formula  symmetry  case  theory  remark  calculated least direct gap [eV]  measured
CsTlCl3  Fm-3m  -  HSE06  -  2.16  -
anorpiment (As2S3)  -  -  HSE06  -  2.90  As2S3 (phase not stated): smallest direct gap = 2.9 eV (single crystal, optical absorption and reflectivity)
MoO3  R3c  -  HSE06  -  3.88  MoO3 (orthorhombic alpha-MoO3, Pnma): smallest direct gap = 3.2 eV (nanostructure, diffuse reflectance spectroscopy)
NaYTiO4  P4/nmm  -  HSE06  -  3.73  -
BaCu2SnSe4  Ama2  -  HSE06  -  1.53  band gap = 1.72 eV (powder)
KTmS2  R-3m  -  HSE06  4f levels left out  4.10  -
RbAuF6  Pa-3  no spin  r2SCAN  -  2.95  -
Mg2Zn5Ge4TeO18  P3  -  HSE06  -  4.32  -